{"formula": "tetragonal PtS", "case": "-0.75% isotropic strain within the (001) plane", "xc": "HSE06@PBE", "calculated min. direct gap [eV]": 1.548, "experiment": "unstrained PtS (P42/mmc): band gap = 0.64 eV (thermal gap)"}
{"formula": "Pt2Si", "sg": "P63/mmc", "xc": "DFT-r2SCAN", "cell volume per atom [Å³/atom]": 15.0, "experiment": "Pt2Si (I4/mmm): volume = 15.49 Å³/atom (diffraction)"}